Simulation summary

Crystal & Symmetry & Theory & Remark & C33 [GPa] & C44 [GPa] & C66 [GPa] & experiment \\
\hline
spinel MnV2O4 & - & PBE & - & 200 & 41.5 & 41.5 & - \\
lanthanum calcium oxyborate & Cm & r²SCAN+rVV10 & - & 162 & 32.4 & 50.3 & - \\
rutile nickel fluoride & P42/mnm & HSE06+D3 & D3 may have made this false & 226 & 45.6 & 104 & C33 220.8 GPa (300 K, ultrasonic pulse superposition), C44 46.5 GPa (300 K, ultrasonic pulse superposition), C66 99.4 GPa (300 K, ultrasonic pulse superposition) \\
huntite-type gadolinium iron borate & - & AM05 & - & 193 & 40.0 & 58.6 & - \\